Calculated properties

Within r2SCAN meta-GGA, B2 AuZn is found to have a single-crystal elastic constant C44 of 51.77 GPa and a Poisson's ratio (Hill) of 0.415. In the lab, it shows a C44 of 54.52 GPa (single crystal, ultrasonic pulse echo).